orthorhombic titanium tungsten oxide (TiWO₄) in Cmmm, +2.4% biaxial strain in the (001) plane; GGA-PBE; volume: 11.4 Å³/atom
tetragonal ordered Zr₀.₇₅Ti₀.₂₅N in I4/mmm; LAK; density of states within about 0.4 eV of the Fermi level: 0.389 states/eV per atom
tetragonal intermetallic La₂PtZn in P4/mmm; PET-OMat-S (machine-learned potential); shear modulus (Hill average): 14.35 GPa; Young's modulus (Hill average): 39.78 GPa; elastic constant C11: 91.72 GPa; elastic constant C12: 50.12 GPa; elastic constant C13: 45.55 GPa; elastic constant C33: 66.53 GPa
face-centered cubic Pd, -2% biaxial strain in the (001) plane; MS2; density of states within about 0.2 eV of the Fermi level: 1.881 states/eV per atom; mean Fermi velocity: 3.216 10⁵ m/s
TeSO6 in R-3, at 3 GPa; GGA-PBEsol; change in volume: -2.141 %
27R-SiC, +1.2% biaxial strain in the (0001) plane; EDIP (force field); energy relative to the unstrained cell: 4.660 meV/atom; mean in-plane stress, positive in tension: 5.921 GPa
rhombohedral AsSbSeTe₂ in R3m; PBE+D3(BJ); density: 6.413 g/cm³; mean distance to the nearest neighbour: 2.886 Å; lattice constant a: 4.069 Å; lattice constant c: 28.76 Å; mean distance from the As site to its 6 nearest neighbours: 2.840 Å
tetragonal tantalum vanadium oxide (TaVO₅) in I4mm, at 4 GPa; r2SCAN meta-GGA; volume: 16.6 Å³/atom; vs experiment: TaVO5 (Pnma) at ambient pressure: volume 16.19 Å³/atom (diffraction)
orthorhombic ordered In₀.₅Ga₀.₅P₀.₅As₀.₅ in I2₁2₁2₁, -1.5% uniaxial strain along [010]; GGA-PBE (remark: doubtful: the gap is so narrow that the bands may be inverted); hole mass (harmonic mean over directions): 0.048 m_e
CdMg3SSe3 in R3m; DFT-LDA; static permittivity: 7.7
Na4AgCl5 in Immm; PBE0@PBE; calculated smallest direct gap: 5.369 eV
rhombohedral ordered GaP₀.₂As₀.₈ in R3m, -1% biaxial strain in the (0001) plane; SevenNet-l3i5 (machine-learned potential); energy relative to the unstrained cell: 1.913 meV/atom; mean in-plane stress, positive in tension: -1.341 GPa
cubic potassium manganese hydride (KMnH₃) in Pm-3m, no spin; GGA-PBEsol; volume: 9.4 Å³/atom
rhombohedral ruthenium cobalt silicide (RuCo₄Si₁₀) in R-3m, +3% uniaxial strain along [0001], other dimensions held; PET-OMat-S (machine-learned potential); energy relative to the unstrained cell: 8.061 meV/atom; uniaxial stress, positive in tension: 6.252 GPa
2H-YCuO₂; PET-OMAD-S (machine-learned potential); volume: 15.0 Å³/atom
RuO4 in C2/c, +1.5% biaxial strain in the (100) plane; rev-vdW-DF2; energy relative to the unstrained cell: -0.002 meV/atom; mean in-plane stress, positive in tension: 0.312 GPa